Calculated properties

Task: estimate the PET-MAD-S 1.6 (machine-learned potential) result for SnIn4C2S (P-6m2).
Answer: average volume per atom 18.5 Å^3/atom

Task: estimate the DFT (LDA) result for V2Sc (P6/mmm) ((0001) plane strained biaxially by +3%).
Answer: density of states within about 0.2 eV of the Fermi energy 1.172 states/eV per atom, mean Fermi velocity ⟨vF⟩ 2.513 10⁵ m/s, energy difference ΔE with respect to the unstrained lattice 20.44 meV per atom and mean in-plane stress (negative in compression) 7.035 GPa

Task: estimate the HISS result for Co2Ta (Fd-3m) ((001) plane strained biaxially by -0.75%).
Answer: density of states within about 0.2 eV of the Fermi energy 0.508 states/eV per atom, spin polarization near the Fermi level 12.40 % and highest spin magnetic moment among all atomic sites 1.893 Bohr magnetons

Task: estimate the DFT-PBEsol result for niobium disilicide (P6/mmm).
Answer: Voigt–Reuss–Hill shear modulus 48.96 GPa, VRH-averaged elastic modulus E 133.8 GPa, total energy with respect to the P6422 structure 486.5 meV per atom and ν (Hill average) 0.366
Measurements on NbSi2 (P6222) find a shear modulus of 153.2 GPa (single crystal, resonant ultrasound spectroscopy) and a Young's modulus of 362.8 GPa. Measurements on NbSi2 (P6422) find a Poisson's ratio of 0.18 (single crystal, isotropic average of resonant ultrasound elastic constants).

Task: estimate the mBJ result for TiSHI (R3m).
Answer: hole conductivity effective mass (directional harmonic mean) 1.059 m₀ and median optical transition energy 3.698 eV

Task: estimate the DFT-PBEsol result for NbZnCd2In3 (C2/m).
Answer: lowest Γ-point phonon frequency excluding acoustic modes (imaginary reported as negative) 13.91 cm⁻¹

Q: What does DFT-HSE06 give for RhCs2Br5 (P4/mmm) (remark: doubtful: it includes the strain energy of another functional's geometry)?
A: The E_form is -1.31 eV per atom.

Q: What does optB88-vdW give for ReMo2PtTe8 (P2/m)?
A: The E_form is 0.07 eV per atom.

Q: What does r2SCAN+rVV10+SOC give for La8Sb3As2S3 (C2/m) (+1% uniaxial strain along [001])?
A: The density of states within about 0.4 eV of the Fermi energy is 0.373 states/eV per atom.

Task: estimate the SevenNet-0 (machine-learned potential) result for SnZr2 (P63/mmc).
Answer: bulk modulus 106 GPa

Task: estimate the DFT-PBEsol result for AuAgBa4O6 (Cmcm).
Answer: electron effective mass m* 1.07 m₀

Q: What does MACE-MPA-0 (machine-learned potential) give for Al2CoIr2MoTi2 (P-4m2)?
A: The lowest Γ-point phonon frequency excluding acoustic modes (imaginary reported as negative) is 109.1 cm⁻¹.

Task: estimate the MN15-L result for Pd4Ti2HfSb4 (Ama2).
Answer: calculated E_gap 0.49 eV

Q: What does vdW-DF2 give for scheelite-type calcium molybdate (strained +4.5% in shear between [110] and [001])?
A: The electron effective mass m* is 2.64 m₀.

Task: estimate the AM05 result for CuRhLu2Ge4 (Amm2).
Answer: density of states within about 0.2 eV of the Fermi energy 0.290 states/eV per atom

Task: estimate the r2SCANh result for Au5K7Sb4O16 (P2).
Answer: calculated minimum direct energy gap 2.339 eV

Task: estimate the MS-PBEl result for Zn4Mg4Se7Te (P3m1).
Answer: hole conductivity effective mass (directional harmonic mean) 0.487 m₀

Q: What does DFT-r2SCAN give for SnAgNi2 (Ama2) (P = 4 GPa)?
A: The average volume per atom is 14.2 Å^3/atom.

Q: What does TPSS give for antiperovskite InSc3N (Pm-3m) (+1.5% [001] uniaxial strain)?
A: The average volume per atom is 17.8 Å^3/atom.
When unstrained InSc3N (Pm-3m) is measured, the volume is 17.60 Å³/atom (diffraction).

Task: estimate the DFT-PBEsol result for CaAs4 (P21/c) (remark: without LO-TO splitting).
Answer: highest phonon wavenumber at q = 0 (without LO–TO splitting) 272 cm⁻¹

Q: What does evGW0@r2SCAN give for Sc2Al2GaN5 (R-3m)?
A: The calculated E_gap is 2.69 eV.

Q: What does DFT-PBEsol give for CaCdTi4O8 (Amm2)?
A: The average volume per atom is 10.5 Å^3/atom.

Q: What does DFT (LDA) give for CuSrO6I (P-31c)?
A: The density of states within about 0.4 eV of the Fermi energy is 0.557 states/eV per atom.

Q: What does PET-OMAD-S (machine-learned potential) give for In4KRb3P4H4 (R3m) (remark: without LO-TO splitting)?
A: The highest phonon wavenumber at q = 0 (without LO–TO splitting) is 1429 cm⁻¹.